First-principles data

SevenNet-l3i5 (machine-learned potential) gives BaGa4O7 in Pmn21, orthorhombic (remark: without LO-TO splitting) an ω_max(Γ) of 733 cm⁻¹.

PET-OMAD-S (machine-learned potential) predicts that AlGaS3 in Pmm2 (remark: without LO-TO splitting) has an ω_max(Γ) of 514 cm⁻¹.

PET-MAD-S 1.6 (machine-learned potential) gives In2AlS4 in I-4, tetragonal (remark: without LO-TO splitting) an ω_max(Γ) of 413 cm⁻¹.

MACE-MPA-0 (machine-learned potential) predicts that Zr2Ni12Si7 in P-3 (remark: without LO-TO splitting) has an ω_max(Γ) of 355 cm⁻¹.

SevenNet-l3i5 (machine-learned potential) gives Pt3Zn4 in R-3m (remark: without LO-TO splitting) an ω_max(Γ) of 209 cm⁻¹.

HSE06 gives TiPdS2 in P-6m2 (remark: without LO-TO splitting) an ω_max(Γ) of 482 cm⁻¹.

HSE06+D3 gives C7H9N in C2/c, monoclinic (at 6 GPa) (remark: without LO-TO splitting) an ω_max(Γ) of 3236 cm⁻¹.

SevenNet-l3i5+D3(BJ) (machine-learned potential) predicts that C6Cl4O2 in P21/c (at 4.5 GPa) (remark: without LO-TO splitting) has an ω_max(Γ) of 1719 cm⁻¹. In experiments on C6Cl4O2 (P21/c) at ambient pressure, the highest zone-centre phonon is 1690 cm⁻¹ (powder, FTIR absorption).

PET-OMat-S (machine-learned potential) gives Mg3Cu4Ga in I4/mmm, tetragonal (remark: without LO-TO splitting) an ω_max(Γ) of 289 cm⁻¹.

PBEsol predicts that HfSn3O8 in Cmmm, orthorhombic (-2.25% biaxial strain in the (100) plane, other dimensions held) (remark: without LO-TO splitting) has an ω_max(Γ) of 817 cm⁻¹.

PET-OMAD-S (machine-learned potential) predicts that Hf5VC6 in C2/m, monoclinic (remark: without LO-TO splitting) has an ω_max(Γ) of 708 cm⁻¹.

r²SCAN predicts that ZnMnGe in P4/nmm, tetragonal (remark: not the ground state; doubtful; without LO-TO splitting) has an ω_max(Γ) of 253 cm⁻¹.

r²SCAN predicts that Sc2FeIn in P4/mmm, tetragonal (remark: without LO-TO splitting) has an ω_max(Γ) of 304 cm⁻¹.

PBEsol gives Sr2HfFeO6 in Fm-3m (remark: without LO-TO splitting) an ω_max(Γ) of 832 cm⁻¹.

PBEsol gives K2PbTa2O7 in I4/mmm (remark: without LO-TO splitting) an ω_max(Γ) of 796 cm⁻¹.

PET-MAD-S 1.6 (machine-learned potential) gives Au2GeSe3 in P31m, trigonal (remark: without LO-TO splitting) an ω_max(Γ) of 219 cm⁻¹.

PET-OMat-S (machine-learned potential) gives TaCu2 in Cmcm, orthorhombic (remark: without LO-TO splitting) an ω_max(Γ) of 205 cm⁻¹.

r²SCAN predicts that Cu4P2O9 in Pnma, orthorhombic (remark: without LO-TO splitting) has an ω_max(Γ) of 1215 cm⁻¹.

SevenNet-l3i5 (machine-learned potential) gives CaHfPb2O6 in F-43m, cubic (remark: without LO-TO splitting) an ω_max(Γ) of 812 cm⁻¹.

PET-OMAD-S (machine-learned potential) gives Cu2HgHfS3Se in Cm, monoclinic (remark: without LO-TO splitting) an ω_max(Γ) of 359 cm⁻¹.

PET-OMAD-S (machine-learned potential) gives Au8AgSi2 in C2/m (remark: without LO-TO splitting) an ω_max(Γ) of 329 cm⁻¹.

PET-MAD-S 1.6 (machine-learned potential) predicts that BeHg3S4 in P-43m, cubic (remark: without LO-TO splitting) has an ω_max(Γ) of 482 cm⁻¹.

PET-OMat-S (machine-learned potential) gives Mn2Al3Ga3 in P2/m (remark: without LO-TO splitting) an ω_max(Γ) of 386 cm⁻¹.

PET-OMAD-S+D3(BJ) (machine-learned potential) predicts that CsNa4Cl5 in Immm (remark: without LO-TO splitting) has an ω_max(Γ) of 237 cm⁻¹.